Calculated properties

Co3O4 (space group Fd-3m) | r²SCAN0 | theoretical bandgap energy: 4.7 eV
Cs2MgSn3Se8 (space group P2_12_12_1) | PBE0 | theoretical bandgap energy: 3.2 eV [experiment: band gap = 1.92 eV (orthorhombic)]
Zn2P2S6 (space group C2/m), on the r2SCAN+rVV10 structure | DD-RSH-CAM with spin-orbit coupling | theoretical bandgap energy: 3.7 eV [experiment: optical gap = 3.4 eV]
CdSc2S4 (space group Fd-3m), with r2SCAN cell and atomic positions | QSGW with the vertex | theoretical bandgap energy: 2.5 eV [experiment: band gap = 2.3 eV (spinel)]
weissbergite (thallium antimony sulfide) (space group P-1) | optB88-vdW | theoretical bandgap energy: 1.2 eV [experiment: band gap = 1.54 eV (300 K, indirect, electroabsorption)]
indium(III) fluoride (space group R-3c), with r2SCAN cell and atomic positions | HISS | theoretical bandgap energy: 7.6 eV [experiment: band gap = 8.2 eV]
cubic spinel cadmium indate, with r2SCAN cell and atomic positions | r²SCAN0 | theoretical bandgap energy: 3.6 eV
alpha-indium(I) chloride (space group P2_13) | vdW-DF3-opt2 | theoretical bandgap energy: 2.1 eV
rock-salt tin(II) telluride (space group Fm-3m), with r2SCAN cell and atomic positions | B3LYP | theoretical bandgap energy: 0.8 eV [experiment: band gap = 0.18 eV]
Pb2Nb2O3(SeO3)4 (space group C2/c), with r2SCAN cell and atomic positions | DD-RSH-CAM with spin-orbit coupling | theoretical bandgap energy: 4.9 eV [experiment: Pb2Nb2O3(SeO3)4 (monoclinic): band gap = 3.15 eV]
antifluorite magnesium germanide (space group Fm-3m), with r2SCAN cell and atomic positions | G0W0 from PBE | theoretical bandgap energy: 0.7 eV [experiment: band gap = 0.57 eV]
halite (table salt), with r2SCAN cell and atomic positions | HLE17 | theoretical bandgap energy: 6.8 eV [experiment: band gap = 8.5 eV (NaCl type)]
cubic barium fluoride | vdW-DF2 | theoretical bandgap energy: 6.2 eV [experiment: band gap = 10.6 eV]
Ni2Mo3O8 (space group P6_3mc) | vdW-DF3-opt2 | theoretical bandgap energy: 0.0 eV [experiment: band gap = 1.7 eV (polar hexagonal A2Mo3O8 (kamiokite type), single crystal, optical transmittance)]
Mn2O3 (space group Pbca) | vdW-DF2 | theoretical bandgap energy: 0.0 eV [experiment: Mn2O3 (ζ, perovskite, P-1): band gap = 0.45 eV (direct)]
orthorhombic palladium disulfide | r²SCAN0 | theoretical bandgap energy: 2.2 eV [experiment: band gap = 0.7 eV]